Simulation summary

strontium palladium platinum germanide (SrPdPtGe$_{2}$) (I$\bar{4}$m2, #119) | r²SCAN | cell volume per atom 20 Å³/atom
Yb3Ni7B2 (P63/mmc) | r²SCAN | cell volume per atom 13 Å³/atom
La-Au-Zn compound La$_{3}$Au$_{4}$Zn$_{2}$ (Amm2, #38) | r²SCAN | cell volume per atom 23 Å³/atom
Ta5Ga2Ge (I4/mcm) | r²SCAN | cell volume per atom 17 Å³/atom
Ba-In compound Ba$_{3}$In$_{4}$ (Immm, #71) | r²SCAN | cell volume per atom 39 Å³/atom
Pt-Au-Sn compound Pt$_{2}$AuSn$_{6}$ (P$\bar{3}$1m, #162) | r²SCAN | cell volume per atom 25 Å³/atom
Ta6VW (I4/mmm) | r²SCAN | cell volume per atom 17 Å³/atom
titanium cobalt ruthenium silicide (TiCoRuSi) (F$\bar{4}$3m, #216) | r²SCAN | cell volume per atom 13 Å³/atom
WMo (P4/nmm) | r²SCAN | cell volume per atom 16 Å³/atom
Ta$_{4}$CP$_{2}$ (P$\bar{6}$2m, #189) | r²SCAN | cell volume per atom 14 Å³/atom
potassium thallium copper chloride (KTlCuCl$_{3}$) (Cmcm, #63) | r2SCAN+rVV10 | cell volume per atom 25 Å³/atom
Hf-Ti-Mn-Ir compound HfTiMnIr (F$\bar{4}$3m, #216) | r²SCAN | cell volume per atom 15 Å³/atom
lanthanum nickel platinum antimonide (La$_{2}$Ni$_{3}$PtSb$_{4}$) (P$\bar{4}$m2, #115) | r²SCAN | cell volume per atom 21 Å³/atom
InAg$_{6}$O$_{8}$Cl (Fm$\bar{3}$m, #225) | r²SCAN | cell volume per atom 15 Å³/atom
Y-Ni-Cu compound YNi$_{9}$Cu$_{2}$ (P4/mbm, #127) | r²SCAN | cell volume per atom 12 Å³/atom
rubidium lithium beryllium bromide (RbLiBeBr$_{4}$) (P2$_{1}$/m, #11) | r2SCAN+rVV10 | cell volume per atom 27 Å³/atom
LaNiO$_{4}$ (P$\bar{1}$, #2) | r2SCAN+U | cell volume per atom 13 Å³/atom
C$_{8}$H$_{5}$BF$_{3}$IO$_{4}$ (P$\bar{1}$, #2) | r2SCAN+rVV10 | cell volume per atom 11 Å³/atom; vs observed: volume = 12.29 Å³/atom (298 K, diffraction)
SnZnSi$_{2}$O$_{6}$ (C2/c, #15) | r²SCAN | cell volume per atom 13 Å³/atom
W-Ni-Rh compound WNi$_{2}$Rh$_{3}$ (Cmmm, #65) | r²SCAN | cell volume per atom 13 Å³/atom
mercury chromium oxide (HgCr$_{2}$O$_{7}$) (P3$_{2}$, #145) | r2SCAN+rVV10 | cell volume per atom 14 Å³/atom
Zr-Mn-Ga compound ZrMnGa (Amm2, #38) | r²SCAN | cell volume per atom 17 Å³/atom
sodium titanium nitride (NaTi$_{2}$N$_{3}$) (Cmcm, #63) | r²SCAN | cell volume per atom 12 Å³/atom
BiBSe$_{3}$O$_{9}$ (P2$_{1}$/c, #14) | r²SCAN | cell volume per atom 14 Å³/atom
ordered BaGa$_{1.5}$Al$_{0.5}$ (Cm, #8) | r²SCAN | cell volume per atom 26 Å³/atom
lanthanum rhodium tin germanide (La$_{2}$Rh$_{3}$SnGe$_{4}$) (P$\bar{4}$m2, #115) | r²SCAN | cell volume per atom 20 Å³/atom
vanadium ruthenium germanide (V$_{5}$RuGe$_{2}$) (P$\bar{4}$m2, #115) | r²SCAN | cell volume per atom 13 Å³/atom
Hf-Ta-Ga compound HfTa$_{2}$Ga$_{4}$ (I4/mmm, #139) | r²SCAN | cell volume per atom 17 Å³/atom
Rb$_{2}$PtI$_{6}$O$_{18}$ (R$\bar{3}$, #148) | r²SCAN | cell volume per atom 16 Å³/atom
Tl2GeBr2F2 (I4/mmm) | r²SCAN | cell volume per atom 24 Å³/atom
W-Mn-Fe-Al compound WMnFeAl (F$\bar{4}$3m, #216) | r²SCAN | cell volume per atom 12 Å³/atom
ordered Hf$_{0.5}$Ti$_{0.5}$As (P$\bar{3}$m1, #164) | r²SCAN | cell volume per atom 19 Å³/atom